Calculated properties

HSE run on Zn2SnSe4 [#121], neutral Se vacancy defect (Vac_Se), 35 atoms/cell finished: theoretical widest DOS gap near the Fermi level E_F = 1.951 eV, theoretical HOMO-LUMO gap = 1.951 eV
HSEsol run on tetragonal SrHfO3 [I4/mcm], Lu substituting for Hf, 1 in 6 finished: theoretical widest DOS gap near the Fermi level E_F = 4.975 eV, theoretical HOMO-LUMO gap = 0.000 eV, net μ_spin per cell = 1 μB, largest atomic spin magnetic moment = 0.263 μB [experiment: undoped SrHfO3 (cubic perovskite, Pm-3m): band gap 6.1 eV]
HLE17 run on SnGeS2Se2 [#11] finished: theoretical widest DOS gap near the Fermi level E_F = 0.728 eV, theoretical HOMO-LUMO gap = 0.728 eV
HSE run on hexagonal LaH3O3 [P63/m], neutral H interstitial, 28-atom cell finished: theoretical widest DOS gap near the Fermi level E_F = 3.983 eV, theoretical HOMO-LUMO gap = 0.858 eV, net μ_spin per cell = 1 μB, largest atomic spin magnetic moment = 0.028 μB
B3LYP run on low-pressure Mg3BN3 finished: theoretical widest DOS gap near the Fermi level E_F = 3.117 eV, theoretical HOMO-LUMO gap = 3.117 eV
HSE run on chalcopyrite ZnGeAs2, substitutional Bi impurity at the Ge site (Bi_Ge), 1/8 substitution finished: theoretical widest DOS gap near the Fermi level E_F = 0.209 eV, theoretical HOMO-LUMO gap = 0.000 eV [experiment: undoped ZnGeAs2 (chalcopyrite, I-42d): band gap 1.15 eV (at Γ)]
B1WC run on RbSb2Se4 [P-1], S substituting for Se (site 3 of 4), 1 in 24 finished: theoretical widest DOS gap near the Fermi level E_F = 1.789 eV, theoretical HOMO-LUMO gap = 1.789 eV
r²SCAN run on kesterite-type Cu2ZnGeTe4, substitutional Ca impurity at the Cu site (Ca_Cu) (site 2 of 2), 1/8 substitution finished: theoretical widest DOS gap near the Fermi level E_F = 0.301 eV, theoretical HOMO-LUMO gap = 0.000 eV
HSE run on K2MnI5 [#107], neutral K vacancy defect (Vac_K), 32 atoms/cell finished: theoretical widest DOS gap near the Fermi level E_F = 2.137 eV, net μ_spin per cell = 15 μB, largest atomic spin magnetic moment = 4.274 μB
PBE0-1/3 run on CaAsN [P21/m] finished: theoretical widest DOS gap near the Fermi level E_F = 0.835 eV, theoretical HOMO-LUMO gap = 0.835 eV
HSE run on LiH2N, substitutional Ni impurity at the Li site (Ni_Li) in a sheet, x_Ni = 25% finished: theoretical widest DOS gap near the Fermi level E_F = 3.402 eV, theoretical HOMO-LUMO gap = 3.402 eV, net μ_spin per cell = 1 μB, largest atomic spin magnetic moment = 0.979 μB
GGA-PBEsol run on Na2Nb2Se3S [#156] finished: theoretical widest DOS gap near the Fermi level E_F = 0.479 eV, theoretical HOMO-LUMO gap = 0.479 eV
HSE run on 21R-SiC finished: theoretical widest DOS gap near the Fermi level E_F = 2.772 eV, theoretical HOMO-LUMO gap = 2.772 eV [experiment: band gap 2.86 eV (21R, exciton energy gap, at 4.2 or 6 K)]
r2SCANh run on Ba2HgSb2 [Cmc21] finished: theoretical widest DOS gap near the Fermi level E_F = 0.676 eV, theoretical HOMO-LUMO gap = 0.676 eV
optB86b-vdW run on BaThP2O8 [#15], neutral P vacancy defect (Vac_P), 48 atoms/cell finished: theoretical widest DOS gap near the Fermi level E_F = 3.244 eV, theoretical HOMO-LUMO gap = 0.773 eV
HSE run on β-Y2Si2O7 [C2/m], Pt substituting for Si, 1 in 6 finished: theoretical widest DOS gap near the Fermi level E_F = 2.669 eV, theoretical HOMO-LUMO gap = 2.669 eV
HSE run on HgIn2Se2Te2 [C2], Al substituting for In (site 1 of 2), 1 in 10 finished: theoretical widest DOS gap near the Fermi level E_F = 1.347 eV, theoretical HOMO-LUMO gap = 1.347 eV
DD-RSH-CAM run on KAg2VO4 [#121] finished: theoretical widest DOS gap near the Fermi level E_F = 3.737 eV, theoretical HOMO-LUMO gap = 3.737 eV
PBEsol+SOC run on FrLiWO4 [#82], neutral Li on the W site (Li_W), 28 atoms/cell (remark: doubtful: the cell's symmetry or starting geometry may have kept it from a lower structure) finished: theoretical widest DOS gap near the Fermi level E_F = 2.213 eV, theoretical HOMO-LUMO gap = 0.300 eV
GGA-PBEsol run on Mg4TiSiO8 [#12] finished: theoretical widest DOS gap near the Fermi level E_F = 2.721 eV, theoretical HOMO-LUMO gap = 2.721 eV
DFT-LDA run on trigonal silver fulminate (AgNCO), substitutional Zn impurity at the Ag site (Zn_Ag), 1/6 substitution finished: theoretical widest DOS gap near the Fermi level E_F = 1.198 eV, theoretical HOMO-LUMO gap = 0.000 eV
rVV10 run on CdI2-type HfS2, substitutional Se impurity at the S site (Se_S), 1/18 substitution finished: theoretical widest DOS gap near the Fermi level E_F = 0.963 eV, theoretical HOMO-LUMO gap = 0.963 eV [experiment: undoped HfS2 (1T, CdI2-type, P-3m1): band gap 1.99 eV (300 K, optical absorption)]
r²SCAN run on ZnSe, substitutional Ni impurity at the Zn site (Ni_Zn), x_Ni = 6.25% (remark: doubtful: the run may have ended in a false, metastable or unconverged electronic or spin state) finished: theoretical widest DOS gap near the Fermi level E_F = 1.002 eV, theoretical HOMO-LUMO gap = 0.000 eV [experiment: undoped ZnSe (F-43m): band gap 2.8 eV (bulk)]
r2SCAN+rVV10 run on CsCrP2S7 [#5] finished: theoretical widest DOS gap near the Fermi level E_F = 1.911 eV, theoretical HOMO-LUMO gap = 1.911 eV